Calculated properties

| Crystal | Space group | Functional | Result | experimental value |
|---|---|---|---|---|
| AgNCO | #11 | HSE06+D3 | volume 16.0 Å³/atom | volume 14.89 Å³/atom (diffraction) |
| ZnCd₃SSe₂Te | #1 | PET-OMat-S (machine-learned potential) | energy of formation -0.59 eV/atom | - |